crystal  symmetry  case  method  result  lab value
KNaSiF6 (potassium sodium hexafluorosilicate)  P321  -  DFT-r2SCAN  ΔEf -3.36 eV atom⁻¹  -
rhombohedral PZO  R3c  -  DFT-r2SCAN  theoretical density 7.89 g/cm^3; decomposition energy (negative if stable) 33 meV/atom; E_coh per atom 6.12 eV atom⁻¹  PbZrO3 (Pbam): density 8.3 g/cm³
K2Mn7Fe4O20(OH)2  P1  -  r2SCAN+U  energy of the lowest non-ferromagnetic order relative to the ferromagnetic state -85 meV per magnetic atom  -
Sn3Sb2Se3  Pm-3m  -  r2SCAN+rVV10  magnetization M 0.00 μB/atom  -
Ag2TaSbO6  R-3  (11-23) surface  DFT-r2SCAN  surface energy σ 1.12 J/m2  -
Th2IrS  I4_1/amd  -  DFT-r2SCAN  theoretical density 11.22 g/cm^3; E_coh per atom 7.07 eV atom⁻¹; DOS at the Fermi level 0.701 per eV per atom  -
SnVF4  C2/c  -  r2SCAN+U+rVV10  theoretical density 5.07 g/cm^3; decomposition energy (negative if stable) 38 meV/atom  -
Lu3O4  P2_1/c  -  DFT-r2SCAN  average volume per atom 15.1 Å³ per atom  -
Zn2ZrO4  Cc  -  DFT-r2SCAN  average volume per atom 11.8 Å³ per atom  -
LiBe4H4(BH4)5  I-4  -  DFT-r2SCAN  theoretical density 0.59 g/cm^3; decomposition energy (negative if stable) 33 meV/atom; E_coh per atom 3.19 eV atom⁻¹  -
ε-Cu3Sn  Pmmn  -  DFT-r2SCAN  modulus of rigidity (G) 45 GPa; Young modulus 121 GPa  shear modulus 41.69 GPa (293 K, from Young's modulus and Poisson's ratio measured in compression), Young's modulus 123.2 GPa (ultrasonic pulse-echo)
CsSr4YAs4  P2_1/c  -  r2SCAN+rVV10  magnetization M 0.00 μB/atom  -